crystal  symmetry  case  method  calculated Eg [eV]  experiment
magnesium zinc telluride (MgZn₃Te₄)  P4̄3m  -1.5% biaxial strain in the (110) plane  HSE06  2.3  unstrained MgZn3Te4 (alloy, F-43m): band gap 2.4 eV (UV-vis-NIR transmittance)
sodium tin phosphide (NaSnP)  P3m1  -  r²SCAN  0.9  NaSnP (P63mc): band gap 0.95 eV (powder, diffuse reflectance)
titanium tin sulfide (TiSn₂S₆)  P3̄1m  -  mTASK  1.0  -
delafossite AgInO₂  -  +1.2% uniaxial strain along [1-100]  PBEsol  0.2  unstrained AgInO2 (3-layer polytype, R-3m): band gap 2.05 eV (powder, diffuse reflectance)
chromium silver selenide (CrAg₃Se₄)  P4̄3m  -  PBEsol+DMFT  0.0  -
beryllium cadmium zinc sulfide (Be₃CdZn₂S₆)  P3m1  -  HSE06  3.0  -
BClBrI  P2₁/m  -  SCAN  3.7  -
Cd2HgZnS4  Amm2  -  HSE06  1.7  -
intermetallic ZrCuAg₂  I4̄m2  -  HSE06  0.0  -
AlInGaBAs4  Pm  at 6 GPa  DD-r²SCANH  1.0  -
tantalum zirconium vanadium nitride (TaZrVN₃)  P3  -  PBEsol+DMFT  0.0  -
intermetallic Ti₄GaSn  P6̄m2  -3% biaxial strain in the (11-20) plane  r²SCAN+SOC  0.0  -
In₂BiSbS₂  Cm  -3% uniaxial strain along [010]  HSE06+D3(BJ)  1.2  -
intermetallic TiMoCu  P4/nmm  -0.75% biaxial strain in the (100) plane  HSE06  0.0  -
intermetallic PtPdAgZn  Pmmm  -  HSEsol  0.0  -
Ba₂MgB₂S₆  C2/m  -  optB88-vdW  1.8  -